First-principles data

MgZn7Te8 (space group Pm), +1.6% uniaxial strain along [100] by PET-MAD-S 1.6 (machine-learned potential) → atomic volume 29 Å³/atom
NiCuSe2S2 (space group P2/m) by SevenNet-0 (machine-learned potential) → atomic volume 18 Å³/atom
Pt4Pb7Sb (space group R3) by WC → atomic volume 26 Å³/atom
BeAl (space group R-3m) by revPBE → atomic volume 13 Å³/atom
CsCl-type MnRh by GGA-PBEsol → atomic volume 13 Å³/atom [expt.: volume 14.10 Å³/atom (diffraction)]
TaNbV2N4 (space group Pm), +1.5% uniaxial strain along [100] by GGA-PBE → atomic volume 10 Å³/atom
rock-salt TiN (space group Fm-3m) by LAK → atomic volume 10 Å³/atom [expt.: volume 9.51 Å³/atom (diffraction)]
BaSrPb2O6 (space group Imm2) by MACE-MPA-0 (machine-learned potential) → atomic volume 16 Å³/atom
Al3N2P (space group P3m1) by SevenNet-l3i5 (machine-learned potential) → atomic volume 13 Å³/atom
GeSc4Te7 (space group P-3m1) by PBE+D2 → atomic volume 29 Å³/atom
CdHgTe2 (space group R3m) by PET-OMat-S (machine-learned potential) → atomic volume 37 Å³/atom
Mg5Cd3S8 (space group P222), -1% uniaxial strain along [100] by GGA-PBEsol → atomic volume 23 Å³/atom
NbSi2 (space group P6/mmm) by GGA-PBE → atomic volume 15 Å³/atom [expt.: NbSi2 (P6222): volume 14.60 Å³/atom (diffraction)]
IrPt (space group P4/mmm) by r²SCAN → atomic volume 15 Å³/atom
InTe (space group Pnnm) by TPSS → atomic volume 32 Å³/atom [expt.: InTe (Fm-3m): volume 29.22 Å³/atom (diffraction)]
ordered Sn0.5Ge0.5O2 (space group Pnc2) by SevenNet-0 (machine-learned potential) → atomic volume 11 Å³/atom